Computed values

- antiferroelectric orthorhombic sodium niobium oxide (Pbcm): rev-vdW-DF2 volume 12.0 Å³/atom; vs lab value: volume 11.88 Å³/atom (diffraction)
- BaIn₂O₄ (P2₁/c): vdW-DF2 volume 16.2 Å³/atom; vs lab value: volume 14.68 Å³/atom (diffraction)
- natisite-type GeLi₂O₅Ti: r²SCAN volume 10.7 Å³/atom
- defect stannite HgIn₂Te₄: revTPSS volume 35.3 Å³/atom; vs lab value: HgIn2Te4 (I-4): volume 33.81 Å³/atom (diffraction)
- chalcopyrite zinc silicon phosphide (I4̄2d): r2SCAN+D4 volume 18.7 Å³/atom
- cubic Laves phase Al₂Gd: BLYP volume 21.5 Å³/atom
- melilite-type strontium magnesium disilicate: r2SCAN+D3 volume 13.7 Å³/atom; vs lab value: volume 13.81 Å³/atom (293 K, diffraction)
- tetragonal dimanganese antimonide: GGA-PBE volume 16.5 Å³/atom; vs lab value: volume 18.17 Å³/atom (diffraction)
- boron subphosphide (R3̄m): vdW-DF-cx volume 8.8 Å³/atom
- Ba₆Ge₂₅ clathrate: revPBE volume 26.9 Å³/atom
- LiN3 (C2/m): HSE06+D3 volume 10.5 Å³/atom
- B2 RhSc: vdW-DF-cx volume 16.2 Å³/atom; vs lab value: volume 16.45 Å³/atom (diffraction)
- β′-AgMg: r2SCAN+rVV10 volume 17.8 Å³/atom; vs lab value: volume 18.00 Å³/atom (diffraction)
- In₃Ru (P4₂/mnm): revPBE volume 23.6 Å³/atom
- thallous oxide (R3̄m): PET-MAD (a learned potential that was trained on r2SCAN), at its own relaxed structure and not DFT's volume 23.7 Å³/atom; vs lab value: volume 22.51 Å³/atom (diffraction)
- AlB2-type zirconium diboride: PET-OMATPES (a learned potential that was trained on r2SCAN), at its own relaxed structure and not DFT's volume 10.3 Å³/atom; vs lab value: volume 10.18 Å³/atom (diffraction)
- 6H-B phase of Ba₃NiO₉Sb₂: GGA-PBEsol volume 13.8 Å³/atom; vs lab value: volume 14.15 Å³/atom (diffraction)
- rhombohedral vanadium trioxide: BEEF-vdW volume 10.1 Å³/atom; vs lab value: volume 9.91 Å³/atom (diffraction)
- CInTi₂ MAX phase: revTPSS volume 14.8 Å³/atom
- paraelectric antimony sulfide iodide: HSE volume 33.0 Å³/atom; vs lab value: volume 29.73 Å³/atom (diffraction)
- dysprosium arsenide (Fm3̄m): vdW-DF2 volume 26.4 Å³/atom; vs lab value: volume 24.14 Å³/atom (diffraction)
- rock-salt yttrium antimonide (Fm3̄m): LDA volume 27.8 Å³/atom; vs lab value: volume 29.28 Å³/atom (diffraction)
- hcp osmium: r2SCAN0 volume 13.7 Å³/atom; vs lab value: volume 13.98 Å³/atom (diffraction)
- molybdenum tribromide (Pmmn): PET-OMATPES (a learned potential that was trained on r2SCAN), at its own relaxed structure and not DFT's (remark: in space group P6_3/mcm) volume 31.1 Å³/atom; vs lab value: volume 28.53 Å³/atom (diffraction)